Calculated properties

When Ba2 Br6 K1 Na1 (space group R3, No. 146) (biaxially strained by -1.5% in the (0001) plane) is calculated with PBEsol (remark: without LO-TO splitting), the highest zone-center phonon frequency is 140 cm⁻¹.
We ran r²SCAN on Ac1 H1 O1 (space group R-3m, No. 166) (remark: without LO-TO splitting) and found that its highest zone-center phonon frequency is 881 cm⁻¹.
We ran SevenNet-0 (machine-learned potential) on Cd2 Ni3 W1 (space group P4/mmm, No. 123) (remark: without LO-TO splitting) and found that its highest zone-center phonon frequency is 266 cm⁻¹.
When BaPbCdO2Cl2 (space group Cm) (on the lattice of SrPbCdO2Cl2) is calculated with r²SCAN (remark: without LO-TO splitting), the highest zone-center phonon frequency is 538 cm⁻¹.
When Br1 Cl1 Sr1 (space group R-3m, No. 166) is calculated with SevenNet-0 (machine-learned potential) (remark: without LO-TO splitting), the highest zone-center phonon frequency is 160 cm⁻¹.
Measurements on CuAlS2 (I-42d) find a highest zone-centre phonon of 446 cm⁻¹ (single crystal, 300 K, Raman scattering). When CuAlS2 (space group P-4m2) is calculated with r²SCAN (remark: without LO-TO splitting), the highest zone-center phonon frequency is 458 cm⁻¹.
Experiment gives unstrained SiC (3-layer polytype, F-43m) a highest zone-centre phonon of 795 cm⁻¹ (Raman). When 4H-SiC (space group P63mc) (+1.5% shear strain between [0001] and [1-100]) is calculated with PET-OMat-S (machine-learned potential) (remark: without LO-TO splitting), the highest zone-center phonon frequency is 903 cm⁻¹.
We ran PBEsol on Ge8 Pb1 Si3 (space group P3m1, No. 156) ([1-100]–[11-20] shear strain: +0.75%) (remark: without LO-TO splitting) and found that its highest zone-center phonon frequency is 378 cm⁻¹.
We ran PBEsol on Sn2PbSi5 (space group P-42m) (remark: without LO-TO splitting) and found that its highest zone-center phonon frequency is 421 cm⁻¹.
When Cd2 Se2 Sn1 Te2 (space group P2, No. 3) (at a pressure of 6 GPa) is calculated with PET-OMat-S (machine-learned potential) (remark: without LO-TO splitting), the highest zone-center phonon frequency is 214 cm⁻¹.
When Br2 Cl2 Cs2 Pb1 (space group I4/mmm, No. 139) is calculated with PBEsol (remark: without LO-TO splitting), the highest zone-center phonon frequency is 148 cm⁻¹.
When Cd1 Sc1 Se2 (space group P4/mmm, No. 123) is calculated with PET-OMat-S (machine-learned potential) (remark: without LO-TO splitting), the highest zone-center phonon frequency is 191 cm⁻¹.
We ran PBEsol on Sr3Ag2Mg2P4 (space group P-3m1) (-2% biaxial strain in the (10-10) plane) (remark: without LO-TO splitting) and found that its highest zone-center phonon frequency is 336 cm⁻¹.
When Sb2SO6 (space group C2/c) (-1.5% biaxial strain in the (010) plane) is calculated with PBEsol (remark: without LO-TO splitting), the highest zone-center phonon frequency is 1116 cm⁻¹.
When In1 N2 Sc1 (space group P4/nmm, No. 129) is calculated with MACE-MPA-0+D3(BJ) (machine-learned potential) (remark: without LO-TO splitting), the highest zone-center phonon frequency is 606 cm⁻¹.
When At2 H1 Sc1 (space group P63/mmc, No. 194) is calculated with r²SCAN+D3(BJ) (remark: without LO-TO splitting), the highest zone-center phonon frequency is 879 cm⁻¹.